When karrooite (MgTi$_{2}$O$_{5}$) is calculated with r²SCAN+D3(BJ)-ATM, the mean atomic volume is 11 Å³/atom. Measurements on it find a volume of 11.37 Å³/atom (diffraction). When Ir$_{5}$Al$_{4}$Ge (space group #123) (under uniaxial strain of +1% in the [110] direction) is calculated with HSE, the mean atomic volume is 14 Å³/atom. When Ca$_{4}$Ga$_{6}$O$_{13}$ (space group #217) is calculated with HSE, the mean atomic volume is 16 Å³/atom. We ran LDA on CoTe$_{2}$ (space group #58) and found that its mean atomic volume is 21 Å³/atom. As measured, it has a volume of 21.60 Å³/atom (diffraction).